First-principles data

Task: estimate the DFT (LDA) result for a sheet of InTe in P63/mmc (2 layers).
Answer: calculated band gap 0.85 eV
Experiment gives InTe (P63/mmc) a band gap of 1.8 eV (film, 2 layers, scanning tunnelling spectroscopy).

Task: estimate the DFT (PBEsol) result for Hf_Nb in TaNbAl6 in Cmmm (-0.75% biaxial strain in the (010) plane ({001} in the parent tetragonal cell), 1/4 doping).
Answer: lattice constant a 5.370 Å, lattice constant b 8.603 Å, lattice constant c 5.370 Å, mean distance from the doped site to its 12 nearest neighbours 2.824 Å and change in volume per atom 0.512 %

Q: What does DFT (PBE) give for Zr2TiWSi8 in C222?
A: The energy of formation is -0.46 eV/atom.

Q: What does DFT (LDA) give for the (001) surface plane of Te in Pm-3m (9.6-Å-thick slab)?
A: The work function is 4.70 eV.
When Te (amorphous) is measured, the work function is 4.95 eV.